Calculated properties

compound; symmetry; system; experiment; theory; remark; result
Sc5Rh2Al4; Pbam; neutral Sc vacancy; -; r2SCAN; -; change of the net moment by a vacancy 0.00 μB
Cd1 Mg1 Pt1(10-12) slab; P6_3/mmc; -; -; r2SCAN; -; work function 4.15 eV
Hf2 In3 Zr3(0 0 1) slab; Immm; -; -; r2SCAN; -; adsorption energy of whole NH3 in r2SCAN -1.17 eV
Co5 Fe1(1 3 1) slab; Cmmm; -; -; PET-MAD, on structures that it relaxed and DFT didn't; on (131), with the saddle 0.14 eV below the gas; barrier to splitting gaseous H2O by a learned potential, which relaxed the structures 0.00 eV
L12 zirconium trialuminide(1 1 1) slab; -; -; -; r2SCAN; -; surface energy 1.09 J/m2
scheelite-type hafnium germanate; -; -; -; DD-r2SCANH with spin-orbit coupling; -; calculated band gap 7.21 eV
monoclinic Ga2S3; Cc; -; highest zone-centre phonon = 407 cm⁻¹ (powder, Raman scattering); r2SCAN; without LO-TO splitting; highest zone-center phonon frequency 400 cm-1
Cl1 Sb1 Se2 Sn1; Pnma; -; -; r2SCAN+rVV10; -; formation energy -0.57 eV/atom
Hf5 Sn2(3 1 -1) slab; C2/m; -; -; r2SCAN; -; surface energy 1.48 J/m2
Ag2 B1 Ga1 Se4; I-4; -; -; r2SCAN; -; "density 5.79 g/cm³; energy above competing phases 30 meV/atom; cohesive energy 3.44 eV/atom"
CuC2N3; Cmcm; (010) surface; -; r2SCAN+rVV10; -; surface energy 0.21 J/m2
CsSmGeS4; P212121; (001) surface; -; RPBE; relaxed again to a volume 10% larger than its try's; adsorption energy of H by RPBE 1.31 eV
wolframite-type MgMoO4; P2/c; -; MgMoO4 (C2/m): optical gap = 4.97 eV (the energy at which the edge's Urbach tails converge, from 100 to 500 K, by optical absorption, on a single crystal); HSE06; -; "calculated least direct gap 4.10 eV; density 4.70 g/cm³; energy above competing phases 40 meV/atom"
O8 Sn1 Zr3; P1; -; -; the study of doping limits (r2SCAN, against HSE06's band edges); -; "p-type doping limit above the valence-band top 1.23 eV; n-type doping limit below the conduction-band bottom 0.68 eV"
Ca1 Na1 Pd2 Si1; C2; -; -; LDA; -; bulk modulus 65 GPa
bismuth nickelate; P-1; -; -; r2SCAN+U+rVV10; -; "density 9.00 g/cm³; energy above competing phases 21 meV/atom"